## MoIr2Co (space group I4/mmm), (100) surface, 7.6 Å film
vdW-DF-cx results
remark: doubtful: it includes the strain energy of another functional's geometry
surface formation energy: 3.74 J/m^2

## 2H-ScCuO₂ (space group P6₃/mmc)
vdW-DF2 results
calculated width of the largest electronic gap close to EF: 2.447 eV
calculated gap between the highest occupied and lowest unoccupied levels: 2.447 eV
experiment: ScCuO2 (3-layer polytype, R-3m): optical gap = 3.88 eV (powder, UV-vis absorption spectra)

## stibnite Sb₂S₃ (space group Pnma), substitutional Co impurity at the Sb site (5-fold site), 1 in every 16 substituted
r2SCAN+rVV10 results
lattice parameter a: 11.46 Å
lattice parameter b: 3.801 Å
lattice parameter c: 11.20 Å
mean distance between the dopant and its 5 nearest neighbours: 2.266 Å
relative change in mean atomic volume: -1.127 %

## KCrOsO6 (space group P312)
MACE-MPA-0 (machine-learned potential) results
remark: not the ground state
G_Hill: 18.70 GPa
Young's modulus E in the Hill approximation: 49.46 GPa
elastic stiffness coefficient c11: 132.4 GPa
elastic stiffness coefficient c12: 72.13 GPa
elastic stiffness coefficient c13: 18.76 GPa
elastic stiffness coefficient c33: 38.39 GPa

## Pb₄S₂SeTe (space group R3̄m), (101̄0) surface, 6.2 Å thick film
DFT-HSE06 results
calculated Eg^dir: 0.851 eV

## BaPd₄B (space group Pnma)
HSE03 results
D(E) averaged from about 0.4 eV below to about 0.4 eV above EF: 0.244 states/eV per atom

## CuBiO2 (space group C2/m), (010) surface, 9.0 Å film
vdW-DF2 results
remark: doubtful: it includes the strain energy of another functional's geometry
surface formation energy: 0.42 J/m^2

## InSb (space group P4₂/mnm), (001) surface, 11.6 Å thick film
DFT-PBEsol results
EA: 4.32 eV
experiment: InSb (F-43m): electron affinity = 4.59 eV (300 K)

## Cs₂ZnSnTe₄ (space group I4̄2m)
DFT-PBEsol results
bulk modulus B0: 18 GPa

## CuTi2Bi3 (space group P-4m2), neutral Cu-on-Bi antisite (8-fold site), 24-atom cell, from the pure elements
BLYP results
remark: doubtful: it includes the strain energy of another functional's geometry
formation energy E_f: 0.18 eV

## Co7Ga3 (space group C2/m), (010) surface, 4.0 Å film
DFT-HSE06 results
remark: doubtful: the cells may be in different spin or electronic states, so their differences needn't come from the stated change
workfunction: 4.34 eV

## TiCrAs (space group P6̄2m), (101̄0) surface, 17.0 Å thick film
DFT-r2SCAN results
remark: doubtful
net magnetic moment μ: 0.60 Bohr magnetons per atom

## Y₂O₂BrI (space group P4mm)
RS-DDH results
calculated width of the largest electronic gap close to EF: 5.174 eV
calculated gap between the highest occupied and lowest unoccupied levels: 5.174 eV

## Mg3La4 (space group Cmmm)
HSE12s results
D(E) averaged from about 0.4 eV below to about 0.4 eV above EF: 1.224 states/eV per atom

## H₂CuSe₂O₆ (space group P2₁/c), substitutional Li impurity at the Cu site, 1 in every 4 substituted
r2SCAN+rVV10 results
remark: not the ground state
total magnetization of the cell: 2 μB
maximum spin magnetic moment on a single atom: 0.629 μB

## Cu₂GaAlO₄ (space group P3̄m1)
DFT-PBEsol results
calculated width of the largest electronic gap close to EF: 1.365 eV
calculated gap between the highest occupied and lowest unoccupied levels: 1.365 eV
experiment: CuAl0.5Ga0.5O2 (alloy, R-3m): band gap = 2.84 eV (optical absorption)

## ScZr₅Rh₆ (space group Cmmm)
HSEsol results
D(E) averaged from about 0.4 eV below to about 0.4 eV above EF: 0.730 states/eV per atom

## RaO, (11-20) film, about 12 Å thick, with Sr for the outermost Ra
DFT-r2SCAN results
EA: 0.66 eV

## LaIrSiN (space group P4/nmm)
vdW-DF results
D(E) averaged from about 0.4 eV below to about 0.4 eV above EF: 0.328 states/eV per atom

## LiCu₂TaSe₃S (space group Cm)
G0W0+BSE results
binding energy E_bind of the lowest momentum-direct exciton: 0.613 eV

## Ca₃Ni₂Zn₂Sb₄ (space group P3̄m1)
DFT (LDA) results
D(E) averaged from about 0.4 eV below to about 0.4 eV above EF: 0.548 states/eV per atom

## RbFeGaF6 (space group P312), neutral F vacancy, 27-atom cell
DFT-PBEsol results
total magnetization of the cell: 13 μB
maximum spin magnetic moment on a single atom: 3.663 μB

## LiAg₃Bi₄Zr₂O₈Se₄ (space group C222)
DFT-r2SCAN results
mean atomic volume: 16.4 Å³ per atom

## Pu4S3OF4 (space group I-42m)
DFT-PBEsol results
remark: doubtful: the result may have an error that comes from the set-up or the analysis
maximum spin magnetic moment on a single atom: 4.438 μB

## Rb₂Mg₃GeP₄ (space group C222), neutral H at an interstitial site, relative to the pure elements, supercell of 30 atoms
DFT-HSE06 results
remark: doubtful: it includes the strain energy of another functional's geometry
formation energy E_f: 1.03 eV

## Ag₁₃In₂ (space group P1̄), (110) surface, 7.8 Å thick film
DFT-HSE06 results
calculated E_gap: 0.00 eV

## Pt₃Ni₅ (space group R3m)
DFT-r2SCAN results
remark: doubtful: it includes the strain energy of another functional's geometry
formation energy per atom: 0.00 eV per atom

## kesterite-type Cu₂ZnGeS₄, substitutional Mn impurity at the Cu site (site 1 of 2), 1 in every 8 substituted
PBEsol+DMFT results
maximum long-time d-shell magnetic moment in the paramagnetic phase: 4.722 μB
largest instantaneous d-shell magnetic moment: 4.753 μB

## Cu₄Zn₃ (space group R3̄), substitutional Al impurity at the Zn site, 1 in every 12 substituted
HISS results
D(E) averaged from about 0.4 eV below to about 0.4 eV above EF: 0.207 states/eV per atom

## YAgSe₂ (space group P4̄2₁m), (100) surface, 16.6 Å thick film
MACE-MPA-0 (machine-learned potential) results
surface formation energy: 0.45 J/m^2

## Ag₂CuInS₄ (space group I4̄)
DFT-PBEsol results
remark: without LO-TO splitting
maximum zone-center phonon frequency (no LO-TO splitting): 313 cm^-1

## Bi₂STeI₂ (space group Pm), atomically thin sheet, 1-layer
GW (G₀W₀@PBEsol) results
calculated E_gap: 2.53 eV